Benchmark for C2H10ClN2O2P (P21)

Volume: calculated: r²SCAN+rVV10 8.54 Å³/atom | measured: 8.80 Å³/atom (150 K, diffraction)